Computed values

With LAK, we obtain for rock salt magnesium monoxide (110) (d_slab = 10.4 Å) (remark: doubtful: it includes the strain energy of another functional's geometry) a surface energy of 2.47 J/m2. Experimentally, MgO (Fm-3m) has a mean surface energy of 1 J/m² (298 K, in vacuum). With PBE+D3(BJ), we obtain for a 2D slab of In6Se5S (Cm, no. 8) (layer count 1) an energy of formation of -0.43 eV/atom. With vdW-DF-cx, we obtain for Al2RuBiO6 (R3, no. 146) a largest spin moment on one atom of 0.744 μB. With PBEsol, we obtain for Cd_{In} in Cu3InO2 (R-3m, no. 166) (1/4 substitution) a substitution energy of 0.45 eV. Calculations on the (010) surface of PbCrO4 (Cmmm) (10.1 Å film) with PBEsol yield a mean distance to the nearest neighbour of 1.945 Å, a distance between the film's outermost nuclei of 8.943 Å and a shortest distance between two atoms of 1.828 Å. With r²SCAN, we obtain for Ag_{Cd} (site 2 of 6) in ordered CdS0.5Se0.5 (P3m1, no. 156) (5.56% Ag-doped) (remark: doubtful: the moment doesn't fit the electron count, so bands are partly filled on this k-mesh) a net spin moment of the cell of 0.555 μB and a largest spin moment on one atom of 0.090 μB. With PBE, we obtain for a neutral As vacancy in In3PAs2 (I-4m2) (under -1.5% of biaxial strain in the (001) plane, 30-atom cell) (remark: doubtful: the moment doesn't fit the electron count, so bands are partly filled on this k-mesh) a net spin moment of the cell of 0.705 μB and a largest spin moment on one atom of 0.025 μB. Calculations on v_{As} (q = 0) (site 3 of 3) in AlGa5P3As3 (Pmm2, no. 25) (24-atom supercell, referenced to the pure elements) with PBE+D3(BJ) (remark: doubtful: it includes the strain energy of another functional's geometry) yield a defect formation energy of 2.76 eV. With r²SCAN, we obtain for In5AlN2Sb4 (Pm) a volume of 26.3 Å³/atom. Calculations on v_{Te} (q = 0) (site 2 of 6) in BiSb3Te6 (Cm, no. 8) (30-atom supercell, referenced to the pure elements) with optB88-vdW yield a defect formation energy of 1.56 eV. With PBEsol, we obtain for Cs4H4Se3SO16 (P1, no. 1) a density of 3.661 g/cm³, a mean distance to the nearest neighbour of 1.620 Å, a lattice constant a of 5.980 Å, a lattice constant b of 8.301 Å, a lattice constant c of 10.04 Å and a mean distance from S to its 4 nearest neighbours of 1.497 Å. Calculations on v_{Si} (q = 0) (site 1 of 2) in GeSi2N4 (P21/m, no. 11) (28-atom supercell) with PBE (remark: doubtful: the moment doesn't fit the electron count, so bands are partly filled on this k-mesh) yield a calculated widest gap near the Fermi level of 2.693 eV and a calculated gap between filled and empty levels of 0.000 eV. With PBEsol, we obtain for TiZrC (11-20) (R3m, no. 160) (d_slab = 8.0 Å) a work function of 3.00 eV. With LDA, we obtain for Ti2N2O (010) (Cmc21, no. 36) (d_slab = 12.0 Å) an electron affinity of 2.88 eV. With r²SCAN, we obtain for SnGeSi (11-20) (P3m1, no. 156) (4.2 Å layer with hydrogen surface passivation) a calculated smallest direct gap of 2.230 eV. Calculations on Cd2AsCl (R3m, no. 160) with PBEsol yield a lattice constant a of 4.416 Å, a lattice constant c of 20.46 Å, a density of 4.834 g/cm³, a mean distance to the nearest neighbour of 2.601 Å and a shortest distance between two atoms of 2.536 Å. Calculations on the (111) surface of Cs2GeCl6 (Fm-3m) (17.7 Å film) with PW91 yield an ionization energy of 6.59 eV. Calculations on ZnPbS2 (010) (Cm, no. 8) (d_slab = 3.7 Å) with LDA yield an electron affinity of 3.32 eV. Calculations on Ta2Nb4C3N3 (P3m1) with MACE-MPA-0 (machine-learned potential) yield a shear modulus (Hill average) of 146.4 GPa, a Young's modulus (Hill average) of 381.2 GPa, an elastic constant C11 of 558.9 GPa, an elastic constant C12 of 226.4 GPa, an elastic constant C13 of 218.6 GPa and an elastic constant C33 of 454.1 GPa. With PBE, we obtain for Au_{Zn} in rutile zinc(II) fluoride (1/8 substitution) a net spin moment of the cell of 1 μB and a largest spin moment on one atom of 0.628 μB. With PBE, we obtain for a (100)-oriented slab of AlGaO3 (thickness: approx. 12 Å, indexing: ordered cell, substitution: Sc for outermost Al) a mean distance to the nearest neighbour of 1.874 Å, a height between the outermost atoms of 10.33 Å and a distance from a replaced site to the nearest atom of the rest of the film of 2.034 Å. With PBEsol, we obtain for ordered Ga0.4Al0.6As0.6Sb0.4 (11-20) (R3m, no. 160) (d_slab = 6.2 Å) an ionization energy of 5.05 eV. Calculations on GaPt3 (R-3m, no. 166) with PBEsol yield a lattice constant a of 5.501 Å, a lattice constant c of 6.734 Å, a density of 18.49 g/cm³, a mean distance to the nearest neighbour of 2.750 Å and a mean distance from Ga to its 12 nearest neighbours of 2.750 Å. With PET-OMat-S (machine-learned potential), we obtain for SnCa2P2Cl2 (Pm, no. 6) an energy of formation of -1.26 eV/atom. Calculations on VTa3Se8 (C2/m, no. 12) with r²SCAN yield a density of states within about 0.4 eV of the Fermi level of 0.401 states/eV per atom. With BLYP, we obtain for a sheet of In4Br3Cl (remark: doubtful) an ionization energy of 4.88 eV. With optB86b-vdW, we obtain for AlScAs2 (11-20) (R-3m, no. 166) (d_slab = 3.8 Å) an electron affinity of 4.07 eV. Calculations on ordered Ta0.5Nb0.5C (11-20) (R-3m, no. 166) (d_slab = 7.9 Å) with PBE (remark: doubtful: it includes the strain energy of another functional's geometry) yield a surface energy of 3.30 J/m2. With PBE, we obtain for trirutile magnesium ditantalate (001) (d_slab = 4.6 Å) a calculated smallest direct gap of 1.597 eV. Experimentally, MgTa2O6 (P42/mnm) has an optical gap of 4.28 eV (at an unstated temperature, from the absorption edge in transmission, on a single crystal). Calculations on a 2D slab of arsenic(III) selenide (C2/m, no. 12) (layer count 1) with HSE06@PBE yield an ionization energy of 5.44 eV. With LDA, we obtain for v_{Zr} (q = 0) (site 2 of 2) in MoNbZr2N4 (Pmm2, no. 25) (32-atom supercell) a density of states within about 0.4 eV of the Fermi level of 0.367 states/eV per atom. Calculations on Al2Cu3Co (11-20) (R-3m, no. 166) (d_slab = 3.9 Å) with PBE yield a density of states within about 0.2 eV of the Fermi level of 0.815 states/eV per atom and a largest spin moment on one atom of 1.226 μB.